r2SCAN meta-GGA predicts that Sc<sub>5</sub>As<sub>4</sub>Te in Immm, No. 71 has a formation energy from the elements of -1.55 eV atom⁻¹.
phonons at Γ and the response to a field (r2SCAN) gives NaSb in P2<sub>1</sub>/c, No. 14 a static relative permittivity supplied to AMSET of 15.3 and a ħω_po of 17 meV.
r2SCAN meta-GGA predicts that YTi<sub>2</sub>N<sub>3</sub>(10-12) surface in P-3m1, No. 164 has a γ<sub>surf</sub> of 1.17 J/m^2.
r2SCAN meta-GGA gives Ca3AlGe3 in Imm2 a formation energy from the elements of -0.63 eV atom⁻¹.
DD-r2SCANH with spin-orbit coupling gives Ga<sub>6</sub>SnTe<sub>10</sub> in C2, No. 5 a difference between the lowest direct and fundamental band gaps (E<sub>dir</sub> − E<sub>g</sub>) in DD-r2SCANH of 0.10 eV.
HSE06 hybrid DFT gives CdAsP in I2<sub>1</sub>2<sub>1</sub>2<sub>1</sub>, No. 24 a calculated direct band gap of 1.79 eV and a calculated E<sub>g</sub>^SOC of 1.17 eV.
r2SCAN meta-GGA gives Mn<sub>3</sub>Co<sub>4</sub>Sn(112) surface in I4/mmm, No. 139 a γ<sub>surf</sub> of 1.86 J/m^2.
In experiments on AgInS2 (I-42d), the volume is 24.16 Å³/atom (diffraction). r2SCAN meta-GGA predicts that chalcopyrite silver indium sulfide in I-42d, No. 122 has a volume per atom of 24.6 Å³ per atom.